First-principles data

CuNiIr$_2$ (P$\bar{6}$m2) by LDA (VWN) -> magnetization M 0.00 μB/atom
Ni2MnGa (Fm-3m) by r2SCAN -> magnetization M 1.17 μB/atom; vs measured: saturation moment per atom = 1.05 μB
Ce$_2$BeAs$_2$Te (P$\bar{6}$m2), under 1.5 GPa by RPBE+D3 -> magnetization M 0.33 μB/atom
WTiS2Te2 (P-6m2) by PBEsol -> magnetization M 0.00 μB/atom
VHfO$_4$ (I$\bar{4}$m2), input structure: Imm2 by PBEsol -> magnetization M 0.17 μB/atom
Co$_3$PtSiS$_2$ (R$\bar{3}$m), under 10 GPa by PBEsol -> magnetization M 0.26 μB/atom
calcite-type iron borate by PBEsol -> magnetization M 0.00 μB/atom
LiFeP2O7 (P21), -1.5% biaxial strain in the (001) plane by PBEsol -> magnetization M 0.45 μB/atom
SnRh$_2$Mn (Fm$\bar{3}$m), at the lattice parameters of MnRh$_2$Ge by WC -> magnetization M 1.15 μB/atom; vs measured: unstrained SnRh2Mn (L21, Fm-3m): saturation moment per atom = 0.775 μB (spontaneous magnetisation at 4.2 or 5 K)
FeCu$_2$GeS$_4$ (Fmm2) by PBE -> magnetization M 0.00 μB/atom
NiCo$_2$VSi$_2$ (Pmc2$_1$), (001)-plane biaxial strain: +2.4% by PBE -> magnetization M 0.34 μB/atom
VPd5Br2, sheet by r2SCAN -> magnetization M 0.14 μB/atom
L12 FePd$_3$, (001)-plane biaxial strain: +1.2% by PBE -> magnetization M 1.07 μB/atom; vs measured: unstrained FePd3 (Pm-3m): saturation moment per atom = 1.1 μB (magnetic induction)
NiMnB2P2 (No. 6), +1.2% biaxial strain parallel to (010) by PBEsol -> magnetization M 0.31 μB/atom
NiCo$_2$Ru$_3$ (P$\bar{3}$m1) by PBEsol -> magnetization M 0.49 μB/atom
Co$_2$Rh (P$\bar{3}$m1), (0001)-plane biaxial strain: +2% by PBE -> magnetization M 1.19 μB/atom